As measured, MgO (Fm-3m) has a volume of 9.44 Å³/atom (diffraction). We ran PET-MAD-S 1.6 (machine-learned potential) on wurtzite magnesium oxide and found that its mean atomic volume is 11.8 A^3/atom.
When Zn3RuCdCa (R3m) is calculated with r2SCAN+D3(BJ), the mean atomic volume is 16.8 A^3/atom.
When VFe3 (Pm-3m) (+0.5% uniaxial strain along [111]) is calculated with DFT (r2SCAN) (remark: doubtful), the mean atomic volume is 11.9 A^3/atom.
When Tl3NaBr4 (Cmmm) (+2% uniaxial strain along [010]) is calculated with DFT (PBEsol), the mean atomic volume is 33.7 A^3/atom.